Simulation summary

compound & observed & functional & average volume per atom [Å³ per atom] \\
\hline
wolframite indium orthoniobate & volume 11.96 Å³/atom (diffraction) & DFT (r2SCAN) & 12.1 \\
arsenopyrite-type FeAsTe & - & DFT (r2SCAN) & 17.9 \\